Simulation summary

compound; space group; case; method; result; observed
O4 Si1 Sn1; Cmmm; +5.4% [100]/[001] shear strain; rigid-ion Morse (force field); "energy relative to the unstrained structure 23.40 meV/atom; shear component of the stress tensor 13.75 GPa"; -
Sr2ZrSnO6; I4/m; +1.5% biaxial strain in the (001) plane; DFT (PBEsol); "energy relative to the unstrained structure 4.964 meV/atom; average in-plane normal stress (+ tensile, − compressive) 4.091 GPa"; -
Ge1 Mn1 Ni1 Rh1; F4̄3m; -; DFT (PBE); net magnetization 1.04 μB/atom; -
GeSiCSn; P3m1; -; DFT (PBE); density of states within about 0.4 eV of the Fermi energy 0.333 states/eV per atom; -
hafnium nitride iodide (HfNI); -; 2D slab, in-plane ε_xx = ε_yy = -2%; PET-OMat-S+D3(BJ) (machine-learned potential); minimum optical phonon frequency ω_min at the Γ point (imaginary modes negative) 61.03 cm-1; -
tetragonal zirconium oxysulfide; P4/nmm; +1% biaxial strain parallel to (001); DFT (PBE); strain perpendicular to the (001) plane -0.760 %; -
C1 N2 Nb3; C2/m; +3.6% uniaxial deformation along [001]; DFT (PBE); mean atomic volume 11.2 A^3/atom; -
anatase TiO2; I41/amd; -; PBE+U; energy relative to the P3121 phase -65.25 meV/atom; -
Ge1 Si1; R3m; -; SevenNet-0 (machine-learned potential); mean atomic volume 22.0 A^3/atom; -
Al1 Ga3 O6; R3; -0.8% biaxial strain parallel to (0001); HSE06@PBE; computed min. direct gap 5.465 eV; Al0.5Ga1.5O3 (alloy, monoclinic beta, C2/m): band gap 5.15 eV (film, XPS energy loss onset)
Co1 Hf1 Ni1 Si2; I4̄m2; (100) in-plane biaxial strain of +1.5%, no out-of-plane cell relaxation; DFT-LDA; net magnetization 0.00 μB/atom; -
In2 Pd1 Si2; P3̄m1; -; DFT-LDA; computed VBM–CBM gap 0.00 eV; -
tungstic oxide (WO₃); R3̄c; in the unit cell of TeO₃; DFT (PBE); computed VBM–CBM gap 1.43 eV; unstrained WO3 (P21/c): band gap 2.7 eV (indirect)
Mo1 W3; P2/m; -; DFT (PBEsol); density of states within about 0.4 eV of the Fermi energy 0.525 states/eV per atom; -
Al5N4As; I-4; -; r2SCAN meta-GGA; Debye temperature derived from elastic moduli 747.1 K; -
Al1 Ga3 N2 Sb2; Cm; -; WC; density of states within about 0.2 eV of the Fermi energy 0.207 states/eV per atom; -